Computed values

According to TPSS, VW2N3 in R32 has a density of states within about 0.2 eV of the Fermi level of 0.552 states/eV per atom. At the DFT (LDA) level, rubidium cadmium hafnium telluride (Rb2CdHfTe4) in P-6m2 (remark: doubtful) shows a density of states within about 0.2 eV of the Fermi level of 0.652 states/eV per atom. According to DFT-r2SCAN, ordered Sn0.5Si1.5GeC in Pm (strained +3.6% in shear between [001] and [010]) (remark: doubtful: the k-mesh, or the interpolation on it, may be too coarse) has a density of states within about 0.2 eV of the Fermi level of 0.211 states/eV per atom. At the RPBE level, the Ba-Mn-Sn compound BaMnSn2 in I4/mmm shows a density of states within about 0.2 eV of the Fermi level of 0.786 states/eV per atom and a largest spin moment on one atom of 3.525 μB. At the DFT (LDA) level, AlB2-type HoB2 (remark: doubtful) shows a density of states within about 0.2 eV of the Fermi level of 3.510 states/eV per atom and a spin polarisation near the Fermi level of -91.14 %. According to DFT-PBEsol, lithium fluoride (Li2F) in P-3m1 (same cell size and shape as Ag2F) has a density of states within about 0.2 eV of the Fermi level of 0.147 states/eV per atom. According to DFT-PBE, Ir2Au2Ga3Al3 in Pm has a density of states within about 0.2 eV of the Fermi level of 0.209 states/eV per atom. According to RPBE, Pb3C2Ge in P3m1 has a density of states within about 0.2 eV of the Fermi level of 0.240 states/eV per atom. According to DFT-PBEsol, rock-salt CrN in Fm-3m (remark: not the ground state) has a density of states within about 0.2 eV of the Fermi level of 1.159 states/eV per atom, a mean Fermi velocity of 2.516 10⁵ m/s, a spin polarisation near the Fermi level of 55.36 % and a largest spin moment on one atom of 1.748 μB. As measured, it has an ordered moment of 2.4 μB (for Cr, in the orthorhombic phase below the Néel point, by neutron diffraction). According to optB88-vdW, 1T-TiSe2 (at a pressure of 3 GPa) has a density of states within about 0.2 eV of the Fermi level of 0.324 states/eV per atom and a mean Fermi velocity of 3.707 10⁵ m/s. According to DFT (LDA), NiCoGeSi in P21 (-1% (010) biaxial strain) has a density of states within about 0.2 eV of the Fermi level of 0.478 states/eV per atom. At the BLYP level, the Ag-Co-Ni compound AgCo2Ni in I4/mmm shows a density of states within about 0.2 eV of the Fermi level of 1.339 states/eV per atom, a mean Fermi velocity of 2.541 10⁵ m/s, a spin polarisation near the Fermi level of -77.30 % and a largest spin moment on one atom of 1.703 μB. According to SCAN, CoAg in Pm-3m has a density of states within about 0.2 eV of the Fermi level of 0.689 states/eV per atom, a spin polarisation near the Fermi level of -59.30 % and a largest spin moment on one atom of 2.020 μB. According to DFT-PBE, NbGe2Sb in R3m has a density of states within about 0.2 eV of the Fermi level of 0.607 states/eV per atom and a mean Fermi velocity of 3.304 10⁵ m/s. According to DFT-PBE, ZrWS2Se2 in P3m1 has a density of states within about 0.2 eV of the Fermi level of 0.324 states/eV per atom. At the optB88-vdW level, CuGaO2 in I4mm (at 16 GPa) (remark: doubtful: the average over energy may be far from the value at the Fermi level itself, and can even change the other way) shows a density of states within about 0.2 eV of the Fermi level of 0.245 states/eV per atom. At the AM05 level, barium cobalt tungsten sulfide (Ba2CoWS6) in Fm-3m (at a pressure of 8 GPa) (remark: doubtful) shows a density of states within about 0.2 eV of the Fermi level of 0.384 states/eV per atom and a spin polarisation near the Fermi level of 6.02 %. At the DFT-PBEsol level, the Ba-Al compound BaAl4 in I4/mmm (at a pressure of 4 GPa) shows a density of states within about 0.2 eV of the Fermi level of 0.247 states/eV per atom. At the optB88-vdW level, Pt (remark: doubtful) shows a density of states within about 0.2 eV of the Fermi level of 1.901 states/eV per atom. According to DFT-PBE, Au in Fm-3m has a density of states within about 0.2 eV of the Fermi level of 0.293 states/eV per atom, a mean Fermi velocity of 13.22 10⁵ m/s, a shear modulus (Hill average) of 18.21 GPa, a Young's modulus (Hill average) of 52.37 GPa, an elastic constant C11 of 154.2 GPa and an elastic constant C12 of 132.9 GPa. Experiment gives it a shear modulus of 28 GPa (fcc, 293 K), a Young's modulus of 78 GPa (fcc), a C11 of 190 GPa and a C12 of 161 GPa. According to DFT-PBEsol, Cu3PSb in P-6m2 (same cell size and shape as Cu3PAs) has a density of states within about 0.2 eV of the Fermi level of 0.649 states/eV per atom. At the DFT-PBEsol level, the Mn-Fe-Pd-Ni compound MnFePd3Ni3 in Pmmm (uniaxial strain ∥ [010]: +0.8%) shows a density of states within about 0.2 eV of the Fermi level of 0.680 states/eV per atom, a spin polarisation near the Fermi level of -38.50 %, a largest spin moment on one atom of 3.644 μB, an energy relative to the unstrained cell of 0.407 meV/atom and a uniaxial stress, positive in tension of 1.354 GPa. According to PW91, HfZrCN in Cm (+3% (010) biaxial strain) has a density of states within about 0.2 eV of the Fermi level of 0.264 states/eV per atom. At the rev-vdW-DF2 level, Au2BeSiC2 in P-6m2 (same cell size and shape as BeAg2SiC2) shows a density of states within about 0.2 eV of the Fermi level of 0.369 states/eV per atom. According to DFT-PBE, the Mn-Zn-Al compound Mn2ZnAl in P4/mmm (strained +1.5% in shear between [110] and [001]) has a density of states within about 0.2 eV of the Fermi level of 0.691 states/eV per atom, a mean Fermi velocity of 3.741 10⁵ m/s, a spin polarisation near the Fermi level of -47.71 % and a largest spin moment on one atom of 2.536 μB. At the DFT-PBEsol level, the Mn-Pt compound MnPt3 in Pm-3m (same cell size and shape as MnNi3) shows a density of states within about 0.2 eV of the Fermi level of 0.884 states/eV per atom, a spin polarisation near the Fermi level of 34.07 % and a largest spin moment on one atom of 2.837 μB. As measured, unstrained MnPt3 (Cu3Au type, Pm-3m) has an ordered moment of 3.6 μB (for Mn, 77 K, atomically ordered). According to DFT-PBEsol, the Zr-Ga-Bi compound Zr2GaBi in Amm2 (strained +1.5% in shear between [001] and [010]) has a density of states within about 0.2 eV of the Fermi level of 0.368 states/eV per atom, a mean Fermi velocity of 3.641 10⁵ m/s, an energy relative to the unstrained cell of 0.454 meV/atom and a shear stress of 0.454 GPa. At the DFT-r2SCAN level, the Co-Pd-Ni compound CoPd3Ni2 in Amm2 shows a density of states within about 0.2 eV of the Fermi level of 0.959 states/eV per atom, a spin polarisation near the Fermi level of -73.71 % and a largest spin moment on one atom of 2.226 μB. At the r2SCAN+D4 level, Cs2SeBrF6 in Fm-3m shows a density of states within about 0.2 eV of the Fermi level of 0.393 states/eV per atom. According to DFT-PBEsol, face-centered cubic Mo has a density of states within about 0.2 eV of the Fermi level of 1.221 states/eV per atom and a mean Fermi velocity of 5.572 10⁵ m/s. According to revPBE, In3BiSe2Te4 in Imm2 (remark: doubtful) has a density of states within about 0.2 eV of the Fermi level of 0.519 states/eV per atom. According to DFT-r2SCAN, erbium vanadium oxide (ErVO4) in I-4m2 has a density of states within about 0.2 eV of the Fermi level of 0.861 states/eV per atom, a spin polarisation near the Fermi level of -95.62 % and a largest spin moment on one atom of 2.978 μB.